{"compound": "In2Ag6Au3", "space_group": "C2/m", "method": "PET-OMAD-S (machine-learned potential)", "volume [Å³/atom]": 17}
{"compound": "A15 V3Pd", "space_group": "Pm-3n", "method": "r2SCAN", "volume [Å³/atom]": 14, "expt.": "volume = 14.07 Å³/atom (diffraction)"}
{"compound": "Fe3As", "space_group": "P63/mmc", "method": "PBEsol", "volume [Å³/atom]": 11}
{"compound": "AlZnCuPd", "space_group": "P4mm", "method": "r2SCAN", "volume [Å³/atom]": 13}
{"compound": "CoW5Ta6", "space_group": "Immm", "method": "EAM (force field)", "volume [Å³/atom]": 17}
{"compound": "CaCuTeF", "space_group": "P4/nmm", "method": "PBEsol", "volume [Å³/atom]": 18}
{"compound": "Sn2IrRhCa", "space_group": "P4/nmm", "method": "MACE-MPA-0 (machine-learned potential)", "volume [Å³/atom]": 22}
{"compound": "Sr6AlGaO2", "space_group": "Fm-3m", "method": "r2SCAN+D4", "volume [Å³/atom]": 27}
{"compound": "Al6SO2Se6", "space_group": "Imm2", "method": "HSE06", "volume [Å³/atom]": 24}
{"compound": "AgBiF4", "space_group": "P4/mmm", "method": "HSE06", "volume [Å³/atom]": 16}
{"compound": "ordered Mo0.5W2.5Si", "space_group": "P-4m2", "method": "PET-OMat-S (machine-learned potential)", "volume [Å³/atom]": 15}
{"compound": "AlIn3Sb3As", "space_group": "Amm2", "method": "PBEsol", "volume [Å³/atom]": 32}